Computed values

1. TiRuPtCu [Pmmm, #47]: r2SCAN meta-GGA near-Fermi-level density of states (DOS, window half-width ≈ 0.2 eV) 0.883 states/eV per atom, Fermi-surface average of v_F 2.720 10⁵ m/s, direction-averaged ω_p 4.184 eV, mean ρ_0 × λ over crystal directions 10.07 10⁻¹⁶ Ω m²
2. Fr3CsBr4I4 [Amm2, #38]: GGA-PBEsol calculated band-gap energy 1.44 eV
3. LaNbSi3 [P63/mmc, #194]: v2-sregTM near-Fermi-level density of states (DOS, window half-width ≈ 0.2 eV) 0.478 states/eV per atom
4. Sr2HfO4 [Pbam, #55]: r2SCAN meta-GGA atomic volume 14.8 Å³ per atom
5. ordered In0.2Sc0.2Al0.6N [R3m, #160], uniaxial strain ∥ [0001]: +2.4%: GGA-PBEsol (remark: without LO-TO splitting) highest Γ-point phonon frequency 780 cm-1
6. Hf2VIrO8 [Cmm2, #35]: GGA-PBEsol near-Fermi-level density of states (DOS, window half-width ≈ 0.4 eV) 0.196 states/eV per atom, G_VRH 92.97 GPa, modulus of elasticity (Hill average) 247.3 GPa, polycrystalline Poisson's ratio ν (Hill average) 0.330, aggregate compressional wave velocity V_P 6.392 km s⁻¹, v_t (polycrystal) 3.220 km s⁻¹
7. MgCd5Te6 [C222, #21], under +3% shear between [010] and [001]: DD-r2SCANH calculated band-gap energy 2.08 eV
8. cubic Na3Sb [Fm-3m], -1% uniaxial strain along [001]: vdW-DF-cx atomic volume 26.8 Å³ per atom; vs experimental value: unstrained Na3Sb (P63/mmc): volume = 29.48 Å³/atom (diffraction)
9. CdSbSe3 [R-3, #148]: HSE06+D3(BJ) calculated direct band gap 1.536 eV, m_h* (harmonic average over directions) 0.556 m₀
10. K2Li4LaAcAs4 [C2/m, #12]: GGA-PBEsol bulk modulus B_0 31 GPa
11. TiNi5P [P4/mmm, #123]: PET-OMat-S (machine-learned potential) ΔE_f -0.50 eV per atom
12. delafossite ScCuO2 [R-3m, #166], uniaxial strain ∥ [1-100]: -0.8%: rVV10 atomic volume 13.1 Å³ per atom; vs experimental value: unstrained ScCuO2 (R-3m): volume = 12.75 Å³/atom (diffraction)
13. AlHfPd2 [P4/mmm]: MACE-MPA-0 (machine-learned potential) (remark: without LO-TO splitting) highest Γ-point phonon frequency 248 cm-1
14. MgPbCdSnTe4 [P2/m, #10]: r2SCAN meta-GGA atomic volume 30.6 Å³ per atom
15. ordered HfSe1.5Te0.5 [Cm, #8], P = 2 GPa: rVV10 lowest q = 0 optical phonon frequency ν_opt (minus sign if imaginary) 53.93 cm-1
16. La2Ru2Zn [Immm, #71]: r2SCAN meta-GGA lattice constant a 4.232 angstrom, lattice parameter b 5.982 angstrom, c-axis lattice parameter 8.444 angstrom, volumetric mass density 8.471 g/cc, ⟨d_NN⟩ 2.735 angstrom
17. 1T-HfS2 [P-3m1, #164]: r2SCAN+D3(BJ) lowest q = 0 optical phonon frequency ν_opt (minus sign if imaginary) 159.4 cm-1, average κ_L at 300 K 14.34 W m⁻¹ K⁻¹, κ_lat ⊥ c at 300 K 20.08 W m⁻¹ K⁻¹, lattice contribution to the c-axis thermal conductivity at 300 K 2.867 W m⁻¹ K⁻¹, average lattice thermal conductivity of the isotopically pure crystal at 300 K 14.45 W m⁻¹ K⁻¹
18. baddeleyite-type TiO2 [P21/c], +3% shear strain between [100] and [010]: GGA-PBEsol calculated band-gap energy 2.25 eV; vs experimental value: unstrained TiO2 (phase not stated): band gap = 3.0 eV (bulk)
19. Y3Sc2InN6 [P3m1]: GGA-PBEsol m_h* (harmonic average over directions) 0.424 m₀, G_VRH 117.2 GPa, modulus of elasticity (Hill average) 289.7 GPa, elastic stiffness c11 351.5 GPa, elastic stiffness c12 105.5 GPa
20. ScSeF [C2/m], +2.25% biaxial strain in the (001) plane: vdW-DF E_strain 5.927 meV atom⁻¹, average in-plane stress (tensile positive) 2.135 GPa
21. FrNa2AsTe4 [I-42m, #121]: M06-SX calculated direct band gap 1.383 eV
22. Pt3Pd3Ag3CdIn2 [Cmm2, #35]: WC near-Fermi-level density of states (DOS, window half-width ≈ 0.4 eV) 0.284 states/eV per atom
23. Zr7Cr [Cmmm, #65]: GGA-PBEsol atomic volume 20.7 Å³ per atom
24. ZrIrLiAl [F-43m], on the lattice of ZrIrCuAl: GGA-PBEsol near-Fermi-level density of states (DOS, window half-width ≈ 0.2 eV) 0.929 states/eV per atom, Fermi-surface average of v_F 2.524 10⁵ m/s
25. ordered Sn0.5Ge0.5 [P-3m1, #164], P = 2 GPa: r2SCAN meta-GGA lowest q = 0 optical phonon frequency ν_opt (minus sign if imaginary) 35.33 cm-1
26. TaNbCN [R3m, #160]: HISS calculated band-gap energy 0.00 eV
27. LiLa2AuO2Te2 [P-4m2, #115], -0.75% equibiaxial strain in (001): HISS calculated band-gap energy 2.22 eV
28. Cs2PuCl6 [P-3m1, #164], +2.4% equibiaxial strain in (11-20): PET-OMat-S (machine-learned potential) (remark: without LO-TO splitting) highest Γ-point phonon frequency 278 cm-1
29. RbHI2 [C2/c], on the lattice of CsHI2: DFT-LDA calculated direct band gap 3.723 eV
30. ordered In0.2Ga0.8Sb0.2P0.8 [Cm, #8]: HSE06 hybrid DFT conduction-band effective mass 0.11 m₀
31. Sc4SSe5 [C2/m]: PET-MAD-S 1.6 (machine-learned potential) G_VRH 32.73 GPa, modulus of elasticity (Hill average) 80.29 GPa, polycrystalline Poisson's ratio ν (Hill average) 0.227, aggregate compressional wave velocity V_P 4.669 km s⁻¹, v_t (polycrystal) 2.776 km s⁻¹, θ_D from elastic constants 318.5 K
32. Be3HgS2Se2 [Fmm2, #42]: GGA-PBEsol static ε_r 10.4